Calculated properties

| compound | space group | system | functional | remark | result | measured |
|---|---|---|---|---|---|---|
| rhombohedral LaYS$_2$ | No. 160 | - | PBEsol | - | resistivity ρ at 300 K 23 uOhm cm | - |
| tetragonal SrRhGa$_3$ | No. 107 | - | LDA | - | near-Fermi-level density of states (DOS, window half-width ≈ 0.2 eV) 0.510 states/eV per atom | - |
| hexagonal-diamond Ge | No. 194 | +3% strain applied along the [1$\bar{1}$00] axis | PBEsol | - | energy relative to the unstrained structure 7.474 meV per atom; uniaxial stress (tension positive) 3.312 GPa | - |
| wurtzite CdS | - | - | PBEsol | doubtful | ε(0) 10 | static permittivity 9.53 (300 K, for longitudinal acoustic mode) |
| orthorhombic Ba$_3$ZnO$_4$ | No. 65 | - | GW (G0W0@r2SCAN) | - | calculated bandgap energy 2.7 eV | - |
| trigonal AlSc$_4$InN$_6$ | No. 156 | - | r2SCAN | - | hole effective mass (harmonic mean over directions) 0.522 m_0 | - |
| anticotunnite Mg$_2$Ge | - | - | HSEsol | - | calculated bandgap energy 0.0 eV | Mg2Ge (Fm-3m): band gap 0.57 eV |
| MoB3 | R-3m | - | r2SCAN | - | ΔE$_f$ -0.3 eV atom⁻¹ | - |
| trigonal MgTe | No. 156 | - | HSE06 | - | calculated lowest direct bandgap 3.301 eV | MgTe (F-43m): band gap 3.6 eV |
| Ca2AuCuP2 | P-6m2 | +1% biaxial strain in the (10-10) plane | SevenNet-0 (machine-learned potential) | - | lowest Γ-point phonon frequency excluding acoustic modes (imaginary reported as negative) 30.96 cm-1 | - |
| CsRbLi2Te2 | P4mm | - | PBEsol | - | elastic stiffness c13 12.05 GPa; elastic stiffness c33 25.96 GPa; elastic stiffness c44 7.20 GPa; Poisson's ratio (Voigt–Reuss–Hill average) 0.264; polycrystalline longitudinal sound velocity 2.761 km s⁻¹; shear sound speed (polycrystalline) 1.564 km s⁻¹ | - |
| monoclinic Li$_6$YLuAs$_4$ | No. 12 | (100) plane strained biaxially by +2% | PBEsol | - | atomic volume 17 Å³/atom | - |
| monoclinic TiCuGa$_2$ | No. 12 | - | PBEsol | - | near-Fermi-level density of states (DOS, window half-width ≈ 0.4 eV) 0.421 states/eV per atom; largest normal-mode wavenumber at the simulation cell's Brillouin-zone center 303.4 cm-1 | - |
| KCu2As2 | I4/mmm | - | PBEsol | - | lowest Γ-point phonon frequency excluding acoustic modes (imaginary reported as negative) 28.39 cm-1; phonon-limited in-plane resistivity ρ$_{ab}$ at 300 K 21.98 uOhm cm; phonon contribution to the c-axis resistivity at 300 K 17.73 uOhm cm; dimensionless electron–phonon coupling λ$_{el}$-ph 0.330; mean free path of electrons at 300 K 9.830 nm | - |
| trigonal TiSb$_2$Rh$_9$ | No. 164 | lattice parameters set to TiV$_2$Rh$_9$ values | GAM | - | near-Fermi-level density of states (DOS, window half-width ≈ 0.4 eV) 0.759 states/eV per atom | - |
| tetragonal CuIn$_2$PS$_2$ | No. 119 | - | PET-OMat-S (machine-learned potential) | - | elastic stiffness c44 36.33 GPa; Poisson's ratio (Voigt–Reuss–Hill average) 0.313; polycrystalline longitudinal sound velocity 4.598 km s⁻¹; shear sound speed (polycrystalline) 2.401 km s⁻¹; Debye temperature Θ$_D$ from the average sound velocity 280.2 K | - |
| ThSi2-type YSi$_2$ | No. 141 | (001) plane strained biaxially by +1% | r2SCAN | - | length of lattice vector a 4.017 angstrom; lattice constant c 14.34 angstrom; mass per unit volume 4.165 g/cm3; average distance from each atom to its closest neighbor 2.589 angstrom; smallest first-neighbour distance of yttrium 3.079 angstrom; longest Y–neighbour distance in the first coordination sphere 3.127 angstrom | unstrained YSi2 (alpha-ThSi2 type, I41/amd): a = 4.04, c = 13.42 Å; unstrained YSi2 (tetragonal, I41/amd): density 4.39 g/cm³ (theoretical density) |
| orthorhombic Zn$_2$AlNO$_2$ | No. 36 | - | LDA | - | atomic volume 11 Å³/atom | - |
| triclinic KAgCaSeS | No. 2 | - | PBEsol | - | ΔE$_f$ -1.1 eV atom⁻¹ | - |
| tetragonal TaPd$_2$Zn | No. 123 | - | r2SCAN+rVV10 | - | ΔE$_f$ -0.5 eV atom⁻¹ | - |
| tetragonal In$_2$GaAl$_3$P$_6$ | No. 115 | - | r2SCAN | - | mass per unit volume 3.545 g/cm3; average distance from each atom to its closest neighbor 2.406 angstrom; length of lattice vector a 3.964 angstrom; lattice constant c 16.87 angstrom; ⟨d$_{NN}$⟩ (P site, 4-fold coordination) 2.432 angstrom | - |
| trigonal In$_2$AlAs$_3$ | No. 164 | - | PBEsol | - | phonon-limited in-plane resistivity ρ$_{ab}$ at 300 K 40.62 uOhm cm; phonon contribution to the c-axis resistivity at 300 K 38.53 uOhm cm; dimensionless electron–phonon coupling λ$_{el}$-ph 1.121; mean free path of electrons at 300 K 3.019 nm | - |
| monoclinic ordered Ba$_{0.5}$Sr$_{0.5}$ScSe$_3$ | No. 8 | - | PBEsol | - | ε(0) 19 | - |
| AgCaAsO4 | I-4 | - | MACE-MPA-0 (machine-learned potential) | - | elastic stiffness c44 12.54 GPa; Poisson's ratio (Voigt–Reuss–Hill average) 0.351 | - |